DFT results

Ca2V2Ni11Pd intermetallic in I4/mmm, #139 by SevenNet-0 (machine-learned potential) → volume 12.9 Å³/atom
Ag in Im-3m, #229, +1.2% uniaxial strain along [001] by GGA-PBEsol → volume 16.7 Å³/atom [measured: unstrained Ag (Fm-3m): volume 16.87 Å³/atom (diffraction)]
HfNiSi3 (hafnium nickel silicide) in P2/m, #10 by AM05 → density of states within about 0.2 eV of the Fermi level 0.185 states/eV per atom
Ag2Ir5 intermetallic in I4/mmm, #139, on the lattice of Ag2Cu5 by GGA-PBEsol → density of states within about 0.2 eV of the Fermi level 0.746 states/eV per atom
Mn2Co5Si (manganese cobalt silicide) in Pbam, #55 by MACE-MPA-0 (machine-learned potential) → formation energy -0.18 eV/atom
BaCaMg4P4 in Cmme by PET-MAD-S 1.6 (machine-learned potential) (remark: without LO-TO splitting) → highest zone-center phonon 407 cm-1
Ni3Pd3AgBi intermetallic in Amm2, #38, spins ferromagnetic by r²SCAN → magnetic moment 0.19 μB/atom
NaCuHgSnTe4 in I-4, #82 by SevenNet-0 (machine-learned potential) → formation energy -0.32 eV/atom
VFe8 intermetallic in I4/mmm, #139, -1.5% biaxial strain in the (001) plane by r²SCAN (remark: doubtful) → theoretical band gap 0.00 eV
CO2-III in Cmce, at 4 GPa by rev-vdW-DF2 → volume 11.5 Å³/atom [measured: CO2 (Pa-3) at ambient pressure: volume 14.82 Å³/atom (150 K, diffraction)]
Sr3Fe2Ge4O14 in C2, #5 by r²SCAN → largest spin moment on one atom 4.090 μB
rock-salt RbF in Fm-3m, -1% uniaxial strain along [110] by HSEsol → theoretical band gap 7.61 eV [measured: unstrained RbF (Fm-3m): band gap 10.3 eV]